First-principles data

| Formula | Space group | Case | Theory | Remark | Result | experiment |
|---|---|---|---|---|---|---|
| ordered NiSe₀.₅S₁.₅ | P3̄m1, No. 164 | - | rVV10 | - | elastic stiffness c33 57.40 GPa; elastic stiffness c44 15.95 GPa; Hill-averaged Poisson ratio 0.299 | - |
| BeCd₄MgTe₈Zn₂ | Cm, No. 8 | - | DFT (r2SCAN) | - | directionally averaged hole effective mass (harmonic mean) 0.321 mₑ; energy of mixing ΔE_mix (reference states: MgCd₂ZnTe₄ and BeCd₂ZnTe₄, both in space group P3m1) -3.480 meV atom⁻¹ | - |
| ordered PtNi₃Ge₁.₅Si₂.₅ | Pm, No. 6 | V(Ni) (q = 0) defect (site 5 of 6), 32-atom cell, from the pure elements | DFT (r2SCAN) | - | defect formation energy 1.65 eV | - |
| ordered Sr₀.₅Ca₀.₅CrO₄ | I4̄m2, No. 119 | V(O) (q = 0) defect (site 1 of 2), 36-atom cell | hybrid DFT (HSE06) | - | calculated largest gap near EF 2.141 eV; calculated electronic gap between occupied and empty levels 2.141 eV; net spin magnetization integrated over the cell 2 μ_B; highest spin magnetic moment among all atomic sites 0.811 μ_B | - |
| Al₂Fe₅Si | Fmmm, No. 69 | - | DFT (LDA) | - | highest spin magnetic moment among all atomic sites 1.982 μ_B | - |
| BeCdSe2 | Pmc21 | (010) surface, 20.9 Å film | SCAN+rVV10 | doubtful: it includes the strain energy of another functional's geometry | specific surface energy 0.54 J m-2 | - |
| Au₄HfV | P4/mmm, No. 123 | - | hybrid DFT (HSE06) | doubtful: it includes the strain energy of another functional's geometry | enthalpy of formation -0.42 eV/atom | - |
| alpha-CrO₄Sr₂ | - | - | hybrid DFT (HSE06) | doubtful | calculated energy band gap 0.27 eV | CrO4Sr2 (I4/mmm): band gap = 0.3 eV (film, in-plane optical conductivity) |
| alpha-trisilicon tetranitride | P31c, No. 159 | Mg(Si) defect (site 1 of 2), 1 in 12 | DFT-PBEsol | doubtful: the moment doesn't fit the electron count, so bands are partly filled on this k-mesh | net spin magnetization integrated over the cell 1.5 μ_B; highest spin magnetic moment among all atomic sites 0.293 μ_B | - |
| AuIn₂Ni₃ | P6̄m2, No. 187 | Au(In) (q = 0) defect (9-fold site), 36-atom cell | DFT-PBEsol | - | DOS near EF (about ±0.4 eV) 0.879 states/eV per atom | - |
| AsS₆Sb₃ | Pmc2₁, No. 26 | 2D sheet, 1 layer | HISS | doubtful | VBM depth below vacuum 6.30 eV | - |
| lanthanum platinum bismuthide(112̄0) | P6₃mc, No. 186 | 7.1 Å film | DFT (r2SCAN) | - | VBM depth below vacuum 3.72 eV | - |
| ordered CaGa₁.₅Al₀.₅(010) | Cm, No. 8 | 9.0 Å film | r²SCAN+D3(BJ) | - | E_vac − EF 3.76 eV | - |
| AlCu₄Zr | F4̄3m, No. 216 | - | PET-OMat-S (machine-learned potential) | - | enthalpy of formation -0.18 eV/atom | - |
| Ag₂Ba₂CaS₄ | C2/m, No. 12 | V(Ca) (q = 0) defect, 36-atom cell, from the pure elements | DFT-PBEsol | - | defect formation energy 6.09 eV | - |
| CaGa₆Pd₄ | P6̄m2, No. 187 | Pt(Pd) defect (9-fold site), 1 in 12 | DFT (r2SCAN) | - | DOS near EF (about ±0.4 eV) 0.341 states/eV per atom | - |